Simulation summary

Ti3MoC2As2 (space group P3m1)
functional: PET-OMat-S (machine-learned potential)
compression modulus: 179 GPa

Zr6Al3CN2 (space group C2/m)
functional: DFT (PBEsol)
compression modulus: 140 GPa

AlB2-type magnesium diboride (space group P6/mmm)
functional: DFT (PBEsol)
compression modulus: 151 GPa
experiment: bulk modulus = 142.5 GPa (ceramic, resonant ultrasound spectroscopy)

CsLi2AsBr6 (space group R-3)
functional: optB88-vdW
compression modulus: 18 GPa

Ti2TaGe2Si4 (space group C222)
functional: DFT (PBEsol)
compression modulus: 160 GPa

LiNaGa2S4 (space group I-4)
functional: PET-OMat-S (machine-learned potential)
compression modulus: 40 GPa

InAl3N2As2 (space group Cm)
functional: MACE-MPA-0 (machine-learned potential)
remark: doubtful: it relaxed to a cell whose proportions differ from the given one's by over 8%
compression modulus: 101 GPa

HfTiSi (space group P4/nmm)
functional: DFT (PBEsol)
compression modulus: 148 GPa

MgAl2GeN4 (space group I-42m)
functional: DFT (PBEsol)
compression modulus: 180 GPa

Cs2SrSn2Se3S (space group Cm)
functional: DFT (PBEsol)
compression modulus: 23 GPa

Ti3TaGa2N2 (space group P3m1)
functional: DFT (PBEsol)
compression modulus: 184 GPa

MoSi2-type FeAl2
functional: DFT (r2SCAN)
compression modulus: 165 GPa

In3AlP2Sb2 (space group Cm)
functional: DFT (PBEsol)
compression modulus: 56 GPa

MgAs2P2 (space group P21/c)
functional: BEEF-vdW
compression modulus: 49 GPa

MgTi3C (space group Pm-3m)
functional: DFT-LDA
compression modulus: 148 GPa

Ca2Cd2SiGe (space group Imma)
functional: PET-OMat-S (machine-learned potential)
compression modulus: 48 GPa

Rb2AgAlI6 (space group Fm-3m)
functional: SevenNet-l3i5 (machine-learned potential)
compression modulus: 19 GPa

MnFe3Ag2Al6 (space group I4mm)
functional: DFT (PBEsol)
compression modulus: 145 GPa

Al4PBiSb2 (space group P-4m2)
functional: PET-OMat-S (machine-learned potential)
compression modulus: 51 GPa

TaV5C3 (space group R3)
functional: DFT (PBEsol)
compression modulus: 238 GPa

BaSrCd2Zn2 (space group P-3m1)
functional: PET-OMAD-S (machine-learned potential)
compression modulus: 33 GPa

LiCuAl2SeTe3 (space group P1)
functional: CAM-B3LYP
compression modulus: 43 GPa

YAu5As (space group P4/mmm)
functional: DFT (PBEsol)
compression modulus: 115 GPa

ZnCuAg4 (space group C2/m)
functional: hybrid DFT (HSE06)
compression modulus: 95 GPa